First-principles data

compound & symmetry & case & theory & calculated bandgap energy [eV] & experiment \\
\hline
TaMnIr₂ & P4/mmm, no. 123 & collinear up-up-down state & DFT (LDA) & 0.00 & - \\
C₇H₃F₂N & P2₁/m, no. 11 & - & PBEsol0 & 5.13 & - \\
TlSe-type TlInTe₂ & - & -3% (100) biaxial strain & GW (G₀W₀@PBE) & 1.14 & unstrained TlInTe2 (I4/mcm): band gap 0.86 eV (indirect) \\
MgCdHg₄Se₂Te₄ & C2, no. 5 & - & DD-RSH-CAM & 2.09 & - \\
LaNi₂B₂C & I4/mmm, no. 139 & using the UNi₂B₂C cell parameters & DFT-PBEsol & 0.00 & - \\
ordered Sc₂Si₀.₅Ge₀.₅O₅ & I4̄m2, no. 119 & [110], [001] shear strain component = +4.5% & DFT-HSE06 & 4.58 & - \\
C₁₄H₄S₁₂ & P1̄, no. 2 & - & GW (G₀W₀@r2SCAN) & 2.73 & - \\
Ti2Pt2InSb & I-42d & - & DFT-HSE06 & 1.31 & - \\
ordered Sn₀.₆Si₀.₄ & R3̄m, no. 166 & +1% (0001) biaxial strain & DFT-PBEsol & 0.00 & - \\
ZrPtSi₃ & P2/m, no. 10 & - & DFT-HSE06 & 0.00 & - \\
NiPtOCl₂ & C2/c, no. 15 & - & DFT-HSE06 & 2.58 & - \\
Sr₄In₃AuN₄ & I4mm, no. 107 & +0.75% (001) biaxial strain & DFT-PBEsol & 0.00 & - \\
ZrMoWO8 & Cm & -1.5% uniaxial strain along [010] & evGW0@PBEsol & 4.97 & - \\
C₇H₆FN₃O₄S₂ & P1, no. 1 & -1.2% (001) biaxial strain & HSE06+D3 & 4.61 & - \\
SnWS₃Se & R3m, no. 160 & - & HSE06+D3(BJ) & 0.40 & - \\
CoCu₅Pd₃ & Imm2, no. 44 & - & DFT (LDA) & 0.00 & - \\
SbGaN2 & P-3m1 & - & DFT-HSE06 & 0.00 & - \\
ordered WPbS₂.₅Se₁.₅ & P3m1, no. 156 & - & optB88-vdW & 0.00 & - \\
4H-Ag & P6₃/mmc, no. 194 & - & HSE12s & 0.00 & Ag (phase not stated): band gap 0 eV (a metal, no gap) \\
TiZnGa & P6₃/mmc, no. 194 & - & HSE12s & 0.00 & - \\
ordered Sr₀.₅Ca₀.₅CdO₂ & I4/mmm, no. 139 & using the SrCaCu₂O₄ cell parameters & DFT-HSE06 & 0.00 & - \\
Cr2Se2ClI & Pmm2 & - & DFT-HSE06 & 0.98 & - \\
CaAlSbS & R3m, no. 160 & - & DFT-r2SCAN & 1.70 & - \\
ordered Pb₂CdTe₀.₅S₀.₅Se₂ & C2, no. 5 & - & GW (G₀W₀@r2SCAN) & 0.81 & - \\
ordered ScGa₂Al₀.₅In₀.₅O₆ & C2, no. 5 & [100] axis strained uniaxially by -1% & GLLB-SC & 5.24 & - \\
CaZrSO₆ & P312, no. 149 & - & DFT-HSE06 & 4.13 & - \\
NaCu₂VTe₄ & P4̄2m, no. 111 & - & DFT-HSE06 & 1.23 & - \\
MgScZn & P4/nmm & - & DFT-HSE06 & 0.00 & - \\
PbSnO₃ & I4/mcm, no. 140 & - & DFT-HSE06 & 3.01 & PbSnO3 (Fd-3m): band gap 2.8 eV (powder, UV-vis diffuse reflectance) \\
ZrAgSb & Pnma, no. 62 & - & DFT-HSE06 & 0.00 & - \\
CsRb₂RhO₄ & I4̄m2, no. 119 & - & DFT-HSE06 & 1.31 & - \\
FePt₄Pd & P4/mmm, no. 123 & 120° spiral magnetic order & DFT (LDA) & 0.00 & - \\